Crystal  Space group  System  lab value  Functional  Remark  Result
KFeFCl2  #123  Br substitutional on F (Br_{F}), 1-in-6 replacement  -  PBEsol+DMFT  -  long-time d-shell moment in the paramagnet (maximum over sites) 3.880 μ_B; largest equal-time local magnetic moment of any d shell 3.896 μ_B
silicon monotelluride  #166  -  -  DFT-LDA  -  volume per atom 24 Å3/atom
scheelite-type YVO4  I41/a  Sc substituting for V, 1 in 4  -  DFT-LDA  -  net spin magnetisation per cell 2.002 μ_B; maximum site-projected spin moment 0.443 μ_B
BaCu2Sb2  P4/nmm  (100) surface, 6.9 Å film  -  r2SCAN meta-GGA  -  mean NN distance 2.794 Å; separation of the film's two opposite outermost atomic planes 4.909 Å; minimum nearest-neighbour distance 2.566 Å
SnGeS2Se2  #16  -  -  MN15-L  -  CBM effective mass 0.62 mₑ
W3SnS7Se  P3m1  Bi substituting for S (site 7 of 7), 1 in 21  -  rev-vdW-DF2  -  DOS near EF (about ±0.4 eV) 0.219 states/eV per atom
CsFeF4  #57  -  -  WC  not the ground state; doubtful: it includes the strain energy of another functional's geometry  ΔEf -2.4 eV per atom
nickel(II) perrhenate  #164  ultrathin sheet, 1-layer  -  r²SCAN+rVV10  -  magnetization M 0.2 μB/atom
Rh3Pt5  #5  neutral vacancy on the Pt sublattice (V_{Pt}) (next to 6 Pt and 6 Rh), supercell of 32 atoms  -  DFT (PBEsol)  -  DOS near EF (about ±0.4 eV) 1.521 states/eV per atom
Sc3Rh2PdGa3  #157  neutral antisite Rh on the Ga sublattice (Rh_{Ga}), supercell of 27 atoms  -  DFT (PBEsol)  -  DOS near EF (about ±0.4 eV) 0.631 states/eV per atom
Ti2In5  P4/mbm  Zr substituting for Ti, 1 in 8  -  HSE06 hybrid DFT  -  substitutional energy -0.4 eV
InRuCo2C  #65  -  -  HISS  -  magnetization M 0.5 μB/atom
CdHg2ZnS4  #121  Ga substitutional on Zn (Ga_{Zn}), 1-in-4 replacement  -  DFT-LDA  doubtful: it includes the strain energy of another functional's geometry  substitutional energy 0.7 eV
(100)-oriented AlBN2 surface  #115  d_slab = 9.8 Å  -  HSE12s  -  ionization potential (IP) 6.5 eV
AsP  P21/m  -  P0.5As0.5 (alloy, Cmce): band gap 0.26 eV (absorption edge from polarised infrared reflection)  vdW-DF2  -  computed band gap Eg 0.0 eV
(11-20)-oriented ScInS2 surface  #194  d_slab = 3.7 Å  -  HSE06 hybrid DFT  -  mean NN distance 2.572 Å; separation of the film's two opposite outermost atomic planes 2.413 Å; minimum nearest-neighbour distance 2.441 Å